DFT results

1. Li2Ti7N8 (space group P-3m1, #164): r²SCAN average volume per atom 9.2 Å^3/atom
2. W2Sn (space group P4/nmm): r²SCAN average volume per atom 19.2 Å^3/atom
3. LaCoSn2 (space group Cmcm, #63): r²SCAN average volume per atom 23.9 Å^3/atom
4. CuAl (space group Pnma, #62): r²SCAN average volume per atom 13.3 Å^3/atom [measured: CuAl (C2/m): volume 14.03 Å³/atom (diffraction)]
5. MnTa3S6 (space group P6_322, #182): r²SCAN average volume per atom 18.3 Å^3/atom
6. Pd5Pb (space group P-3m1, #164): r²SCAN average volume per atom 16.2 Å^3/atom
7. LiIr3Ge2 (space group Pnma, #62): r²SCAN average volume per atom 15.1 Å^3/atom
8. Ta4C3As2 (space group P-3m1, #164): r²SCAN average volume per atom 14.9 Å^3/atom
9. copper vanadium selenide (Cu3VSe4) (space group Fmm2, #42): r²SCAN average volume per atom 21.1 Å^3/atom
10. MgCdZn2S4 (space group P-4m2, #115): r²SCAN average volume per atom 21.7 Å^3/atom
11. lead lutetium tantalate (Pb2LuTaO6) (space group Pnma, #62): r²SCAN+rVV10 average volume per atom 14.4 Å^3/atom
12. KHf4N5 (space group R-3m, #166): PBEsol average volume per atom 12.7 Å^3/atom
13. Si9N11 (space group P6/m, #175): r²SCAN average volume per atom 12.2 Å^3/atom
14. barium silicide (BaSi2) (space group P6/mmm, #191): r²SCAN average volume per atom 25.2 Å^3/atom [measured: volume 26.87 Å³/atom (diffraction)]
15. Fe4GaAl5 (space group Pmmm, #47): r²SCAN average volume per atom 12.9 Å^3/atom
16. Ca4AgAsSe2 (space group I4/mmm, #139): r²SCAN+rVV10 average volume per atom 26.7 Å^3/atom